IrSb2 (P21/c): calculated and measured properties

Density. Measurements give 10.98 g/cm³ (300 K). Calculations give 10.78 g/cm³ with r²SCAN, 10.9 g/cm³ with r2SCAN+rVV10 and 11 g/cm³ with HSE06.

Band gap. In the lab it is 0.98 eV (polycrystal, from high-temperature transport measurements). Calculations give 0.80 eV with N12-SX, 0.49 eV with SCAN, 0.81 eV with GW (G0W0@r2SCAN), 0.51 eV with PBEsol, 0.85 eV with G0W0 with spin-orbit coupling, 0.59 eV with r2SCAN+rVV10, 0.56 eV with r²SCAN, 0.42 eV with rMS-RPBEl, 0.49 eV with SCAN+rVV10, 0.76 eV with HSE06, 0.88 eV with HSE12, 0.48 eV with LDA and 0.39 eV with TPSS.